Calculated properties

Zr2Pd [C2/m] was studied in DFT-HSE06, where its D(E) averaged from about 0.4 eV below to about 0.4 eV above EF equals 0.557 states/eV per atom.

Within DFT-r2SCAN, Cu4Pt [C2/m] is found to have a D(E) averaged from about 0.2 eV below to about 0.2 eV above EF of 0.313 states/eV per atom, an orientationally averaged unscreened plasma frequency of 6.653 eV and an orientation-averaged ρλ product of 9.543 10⁻¹⁶ Ω m².

Within r2SCAN+D4, LiBaSeH [P4/nmm] is found to have a lowest zone-center optical phonon frequency (negative if imaginary) of 43.42 cm^-1, a mean high-frequency relative permittivity of 4.589, a zero-frequency electronic refractive index (directional average) of 2.142 and a refractive index difference ne − no of -0.074.

Within MACE-MPA-0 (machine-learned potential), Cd2Hg2SeTe3 [P3m1] is found to have a heat of formation of -0.34 eV atom⁻¹.

Ti2RuCu [Fm-3m] was studied in WC, where its D(E) averaged from about 0.2 eV below to about 0.2 eV above EF equals 0.811 states/eV per atom and its mean magnitude of the group velocity on the Fermi surface equals 3.114 10⁵ m/s.

Within DFT-PBEsol, ordered Hf0.75Zr0.25O2 [P-43m] is found to have an electron effective mass m* of 0.97 m_0.

Within DFT (LDA), W3Pd [Pm-3n] is found to have a D(E) averaged from about 0.2 eV below to about 0.2 eV above EF of 0.930 states/eV per atom.

La3RuZn2 [P4/mmm] (-0.8% biaxial strain in the (001) plane) was studied in MACE-MPA-0 (machine-learned potential), where its strain energy equals 0.443 meV/atom and its average in-plane stress (tensile positive) equals -0.349 GPa.

LaSi5 [Immm] was studied in DFT-PBEsol, where its D(E) averaged from about 0.4 eV below to about 0.4 eV above EF equals 0.462 states/eV per atom, its Hill-averaged shear modulus GH equals 48.55 GPa, its VRH-averaged elastic modulus E equals 123.5 GPa, its max. Γ phonon freq. (computed cell) equals 388.8 cm^-1, its Hill-averaged Poisson ratio equals 0.271 and its vL (polycrystal) equals 6.003 km/s.

BaMg2As2O8 [R-3] was studied in r2SCAN+D3(BJ)-ATM, where its heat of formation equals -2.39 eV atom⁻¹.

Within WC, Ag2TlBSe4 [I-4] is found to have a D(E) averaged from about 0.2 eV below to about 0.2 eV above EF of 0.078 states/eV per atom.

rutile hafnium(IV) oxide ((001)-plane biaxial strain: +2%) was studied in DFT-r2SCAN, where its strain energy equals 11.58 meV/atom and its average in-plane stress (tensile positive) equals 7.566 GPa.

Within DFT-PBEsol, tritantalum pentanitride (Ta3N5) [Cmcm] ((010)-plane biaxial strain: +1.5%) (remark: without LO-TO splitting) is found to have a highest optical phonon frequency at Γ of 871 cm^-1. In the lab, Ta3N5 (orthorhombic Ta3N5, Cmcm) shows a highest zone-centre phonon of 910 cm⁻¹ (film, 300 K, Raman spectroscopy).

Within PET-OMAD-S (machine-learned potential), TiSb2Rh9 [P-3m1] is found to have a bulk modulus K of 209 GPa.

VPdGa2 [P4/mmm] was studied in DFT-r2SCAN, where its mean atomic volume equals 14.1 A^3/atom.

AgCu2 [I4/mmm] was studied in DFT-PBEsol (remark: doubtful), where its mean magnitude of the group velocity on the Fermi surface equals 9.619 10⁵ m/s.

Within MACE-MPA-0 (machine-learned potential), Ca9Te2Se [C2/m] is found to have a Hill-averaged shear modulus GH of 8.66 GPa, a VRH-averaged elastic modulus E of 22.84 GPa, a Hill-averaged Poisson ratio of 0.319, a vL (polycrystal) of 3.642 km/s, a transverse acoustic velocity vT in polycrystalline form of 1.879 km/s and an elastic Debye temperature θD of 184.4 K.

Sr4HfGe3O12 [P-1] was studied in DFT-PBEsol (remark: doubtful), where its orientationally averaged effective hole mass (harmonic average) equals 1.246 m_0.

Within MS-PBEl, V2Ga [I4/mmm] is found to have a D(E) averaged from about 0.2 eV below to about 0.2 eV above EF of 0.915 states/eV per atom and a mean magnitude of the group velocity on the Fermi surface of 2.665 10⁵ m/s.

PbSi4O9 [C2] was studied in DFT-HSE06, where its mean first-shell distance at the Si site equals 1.684 Å.

Within DFT (LDA), CaF2 [Fm-3m] (started as fluorite) is found to have a theoretical direct band gap of 7.643 eV. As measured, it has a smallest direct gap of 12.1 eV (far-UV reflectance).

Within RS-DDH, LuYTl2Te3S [Pm] (fixed LaYTl2Te3S cell) is found to have a theoretical energy band gap of 1.69 eV.

Within DFT-r2SCAN, HfZrRu2Sb2 [P-4m2] (+2.4% uniaxial strain along [110]) is found to have a theoretical energy band gap of 0.00 eV.

PbSi7C8 [R3m] was studied in DFT-PBEsol, where its lowest zone-center optical phonon frequency (negative if imaginary) equals 58.85 cm^-1.

Within rVV10, Sc2O2Se [P-3m1] (uniaxial ε_[0001] = -3%, ε⊥ = 0) is found to have a strain energy of 9.826 meV/atom and a uniaxial tensile stress (negative in compression) of -7.129 GPa.

Zr2NbC2N [P-3m1] was studied in MS2, where its D(E) averaged from about 0.2 eV below to about 0.2 eV above EF equals 0.228 states/eV per atom.

L10 NiFe [P4/mmm] was studied in DFT-r2SCAN, where its D(E) averaged from about 0.2 eV below to about 0.2 eV above EF equals 0.627 states/eV per atom, its near-EF spin polarization equals -52.72 % and its largest local spin magnetic moment μ_spin equals 2.962 Bohr magnetons. In experiments on Fe0.5Ni0.5 (alloy, Fm-3m), the ordered moment is 2.54 μB (single crystal, for Fe, 300 K, disordered, neutron scattering).

BaGa2Te4 [Cccm] was studied in DFT-HSE06, where its mean atomic volume equals 36.0 A^3/atom.

Within DFT-r2SCAN, SrPd5 [P6/mmm] is found to have a mean atomic volume of 18.6 A^3/atom. As measured, it has a volume of 18.66 Å³/atom (diffraction).

Within DFT-PBEsol, YCuSnSe2S [Cc] ((100)-plane biaxial strain: -1.2%) is found to have a lowest zone-center optical phonon frequency (negative if imaginary) of 33.92 cm^-1, a mean high-frequency relative permittivity of 12.21 and a zero-frequency electronic refractive index (directional average) of 3.495.

AuAsSe [Cm] was studied in r2SCAN+D3(BJ), where its mass density equals 9.165 g/cm^3, its average nearest-neighbour interatomic distance equals 2.497 Å, its unit-cell parameter a equals 7.917 Å, its unit-cell parameter b equals 5.653 Å, its unit cell dimension c equals 6.107 Å and its angle between the a and c axes of the conventional cell equals 111.5 °.

MnBeGeSiAs4 [I-4] was studied in rSCAN (remark: doubtful: it includes the strain energy of another functional's geometry), where its heat of formation equals -0.21 eV atom⁻¹.